How well do first-principles methods describe As2Se3 (P21/c)?

Density. Calculations give 5.42 g/cm³ with HSE06+D3 and 5.338 g/cm³ with PBE+D3(BJ). In the lab it is 4.85 g/cm³ (monoclinic, single crystal, 293 K).

Volume. Calculations give 23.72 Å³/atom with HSE06+D3, 25.63 Å³/atom with MACE-MPA-0+D3(BJ) (machine-learned potential), 24.43 Å³/atom with PET-OMat-S+D3(BJ) (machine-learned potential), 26.15 Å³/atom with PET-MAD-S 1.6+D3(BJ) (machine-learned potential), 26.18 Å³/atom with PBE+D3, 23.35 Å³/atom with SevenNet-0+D3(BJ) (machine-learned potential), 23.94 Å³/atom with PBE+D3(BJ) and 23.93 Å³/atom with SevenNet-l3i5+D3(BJ) (machine-learned potential). In the lab it is 25.62 Å³/atom (diffraction).

Formation energy. Calculations give -0.12 eV/atom with HSE06+D3, -0.128 eV/atom with SevenNet-0+D3(BJ) (machine-learned potential), -0.101 eV/atom with PBE+D3, -0.089 eV/atom with PBE+D3(BJ), -0.086 eV/atom with PET-OMat-S+D3(BJ) (machine-learned potential) and -0.1 eV/atom with SevenNet-l3i5+D3(BJ) (machine-learned potential). Measurements give -102.5 kJ/mol, or -0.2125 eV/atom (formation enthalpy, monoclinic, 298.15 K), -85.9 kJ/mol, or -0.178 eV per atom (formation enthalpy, at 298 K, by fluorine combustion calorimetry) and -86.11 kJ/mol, or -0.1785 eV/atom (formation enthalpy, powder, 298.15 K, fluorine combustion calorimetry).

Band gap. Calculations give 1.41 eV with LAK, 0.96 eV with revPBE+D3(BJ), 1.02 eV with r2SCAN+rVV10, 1.13 eV with r2SCAN+D3(BJ), 2.08 eV with QSGW, 1.57 eV with HSE06@PBE, 0.75 eV with PBEsol+D3(BJ), 0.71 eV with PBEsol+D3, 1.17 eV with PBE+D3, 1.52 eV with HSEsol, 0.81 eV with PBE+D3(BJ), 0.87 eV with PBE+D4, 1.51 eV with HSE06 and 0.80 eV with LDA. Measurements give 1.8 eV, 1.85 eV, 1.99 eV (an indirect gap, at 10 K, by electroabsorption, on a single crystal) and 2.0 eV (optical gap, monoclinic, single crystal, 10 K, direct-transition fit to absorption edge).